Cu3Mg4Ru (#123)
functional: GGA-PBEsol
softest optical mode frequency at q = 0 (negative if unstable): 47.36 cm⁻¹

Sr2AsBr (R-3m)
functional: DFT-LDA
compression modulus: 38 GPa

double perovskite BiCl6Cs2Cu (#225)
functional: GGA-PBEsol
calculated density: 4.474 g/cm3
average nearest-neighbour interatomic distance: 2.733 Å
a: 10.37 Å
avg. NN distance at the Bi site (4 neighbors): 2.716 Å

body-centered cubic V, (111)-plane biaxial strain: -1%
functional: AM05
electronic DOS in a window of about ±0.2 eV centered on the Fermi energy: 1.741 states/eV per atom
average Fermi velocity: 4.039 10⁵ m/s
total energy per atom referenced to zero strain: 0.418 meV/atom
mean in-plane stress σ_∥ (positive = tensile): -1.190 GPa

Fe5Sn (P-3m1), -4.5% biaxial strain in the (0001) plane
functional: v2-sregTM
total magnetic moment per atom: 1.84 μB/atom

CsAsS3 (Immm)
functional: r2SCAN meta-GGA
formation energy: -0.64 eV/atom

O2Sn (#61)
functional: r2SCAN meta-GGA
compression modulus: 182 GPa
measured: O2Sn (rutile, P42/mnm): bulk modulus = 203 GPa

Fe4NiPt4 (#139)
functional: HSE06 hybrid DFT
electronic DOS in a window of about ±0.2 eV centered on the Fermi energy: 0.403 states/eV per atom
spin polarization around the Fermi energy: -45.51 %
maximum local spin moment: 3.411 μB

Mo2Co (I4/mcm)
functional: PET-OMat-S (machine-learned potential)
softest optical mode frequency at q = 0 (negative if unstable): 151.8 cm⁻¹

C3H8ClNO4 (#14), at 1 GPa
functional: r²SCAN+D3(BJ)-ATM
CBM effective mass: 1.25 m_e

Ti3CrB4 (R-3m), on the lattice of Ti3CrC4
functional: r2SCAN meta-GGA
electronic DOS in a window of about ±0.2 eV centered on the Fermi energy: 0.323 states/eV per atom

Sc5Bi4Te (I4/mmm), on the lattice of Sc5Bi4Se
functional: BEEF-vdW
electronic DOS in a window of about ±0.2 eV centered on the Fermi energy: 0.334 states/eV per atom

NiTi3 (#223)
functional: EAM (force field)
volume per atom: 16.2 Å3/atom

Al4CoNi2Ti (#123)
functional: PBEsol+DMFT
computed band gap: 0.00 eV

Ge5S2Se4Sn (#12)
functional: PET-MAD-S 1.6 (machine-learned potential)
compression modulus: 38 GPa

CO2 (#136)
functional: HSE06+D3
remark: without LO-TO splitting
highest Γ-point phonon frequency: 2431 cm⁻¹
measured: CO2 (alpha-CO2 (cubic), Pa-3): highest zone-centre phonon = 2344 cm⁻¹ (film, 65 K, infrared transmission spectroscopy)